Calculations on AlNbO4 (space group F-43m) (at 6 gigapascals) with r²SCAN (remark: without LO-TO splitting) yield a highest phonon wavenumber at q = 0 (without LO–TO splitting) of 1122 cm-1.
Calculations on H6Li2Pt (space group Fm-3m) (biaxial ε_∥ = +3.6%, (001) plane) with LDA yield a strain-induced change in total energy of 4.127 meV atom⁻¹ and a mean in-plane stress σ_∥ (positive = tensile) of 2.432 GPa.
Calculations on AlIrNiTi (space group F-43m) (at 8 gigapascals) with HSE06 yield a lowest optical-branch frequency at the BZ center (negative for an imaginary mode) of 137.7 cm-1.
As measured, InNi3 (P63/mmc) has a band gap of 0 eV (a metal, no gap). Calculations on Cu3Au-type InNi3 with HSE12 yield a calculated band gap E_g of 0.00 eV.
Calculations on CsRbTe2 (space group Pmc21) (-1% biaxial strain in the (001) plane) with GGA-PBEsol (remark: without LO-TO splitting) yield a highest phonon wavenumber at q = 0 (without LO–TO splitting) of 162 cm-1.
Calculations on CdInTi10 (space group C2/m) with HSE12 yield a calculated band gap E_g of 0.00 eV.
Calculations on MgHgZnS3 (space group Pmm2) with PET-OMat-S (machine-learned potential) yield a bulk modulus of 57 GPa.
Calculations on B1 NZr (-1.2% axial strain in the [001] direction) with HSE06 yield an electronic density of states near the Fermi level (within about 0.2 eV) of 0.274 states/eV per atom, an avg. Fermi velocity v_F of 12.08 10⁵ m/s, a strain-induced change in total energy of 3.279 meV atom⁻¹ and a uniaxial stress (+ tensile, − compressive) of -7.350 GPa.